Simulation summary

Q: What does HSE06+D3 give for cubic perovskite NiAgF3?
A: The atomic volume is 12.3 Å3/atom.

Task: estimate the GGA-PBE result for Ni2AlSi (Fm-3m).
Answer: atomic volume 11.5 Å3/atom

Task: estimate the r²SCAN result for cubic PtMgYLi (F-43m).
Answer: atomic volume 19.2 Å3/atom

Q: What does r²SCAN+U give for hexagonal Fe3KO6 (P6_322)?
A: The atomic volume is 14.5 Å3/atom.

Task: estimate the r²SCANh result for Lu2S2ICl (P2/c).
Answer: atomic volume 32.8 Å3/atom

Q: What does r²SCAN+rVV10 give for tetragonal AuTlS2 (P4bm)?
A: The atomic volume is 24.3 Å3/atom.

Task: estimate the r²SCAN result for monoclinic Al4Ga5As5Te6 (C2).
Answer: atomic volume 27.1 Å3/atom

Q: What does r²SCAN+rVV10 give for orthorhombic GaYBa2Te5 (Cmc2_1)?
A: The atomic volume is 35.4 Å3/atom.
In experiments on it, the volume is 34.73 Å³/atom (153 K, diffraction).

Q: What does r²SCAN give for hexagonal Ga2OsY (P6_3/mmc)?
A: The atomic volume is 19.0 Å3/atom.

Q: What does r²SCAN give for BaAl3Ge3 (Pm-3n)?
A: The atomic volume is 25.1 Å3/atom.

Q: What does r²SCAN+U+rVV10 give for Fe2OBr4 (C2/m)?
A: The atomic volume is 26.1 Å3/atom.

Task: estimate the r²SCAN result for rhombohedral RuFeF6 (R-3).
Answer: atomic volume 12.4 Å3/atom

Q: What does r²SCAN give for rhombohedral Ta2Ti5Be3N9 (R3m)?
A: The atomic volume is 9.0 Å3/atom.

Q: What does r²SCAN give for orthorhombic ZnLi2O2 (P222)?
A: The atomic volume is 9.9 Å3/atom.

Task: estimate the r²SCAN+U result for orthorhombic MnCoF4 (Cmmm).
Answer: atomic volume 12.5 Å3/atom

Task: estimate the r²SCAN result for tetragonal AuMnF6 (I4/mmm).
Answer: atomic volume 16.6 Å3/atom

Q: What does r²SCAN give for ScRe5B3 (Fmmm)?
A: The atomic volume is 11.8 Å3/atom.

Task: estimate the r²SCAN result for SiHS (P64) (no spin).
Answer: atomic volume 25.4 Å3/atom

Task: estimate the GGA-PBE result for DyPtIn (P-62m).
Answer: atomic volume 22.0 Å3/atom
Experiment gives it a volume of 21.29 Å³/atom (diffraction).

Q: What does GGA-PBE give for rhombohedral Mg4KSb3 (R-3m)?
A: The atomic volume is 31.1 Å3/atom.

Task: estimate the r²SCAN+rVV10 result for hexagonal Al3LuSe6 (P622).
Answer: atomic volume 34.5 Å3/atom

Task: estimate the r²SCAN result for rhombohedral AlCo4Fe3 (R-3m).
Answer: atomic volume 11.4 Å3/atom

Task: estimate the r²SCAN result for tetragonal V4LiC4 (I4/m).
Answer: atomic volume 10.2 Å3/atom

Task: estimate the r²SCAN+rVV10 result for (C3H10N)(BF4) (P21/m).
Answer: atomic volume 8.3 Å3/atom
Measurements on it find a volume of 8.81 Å³/atom (100 K, diffraction).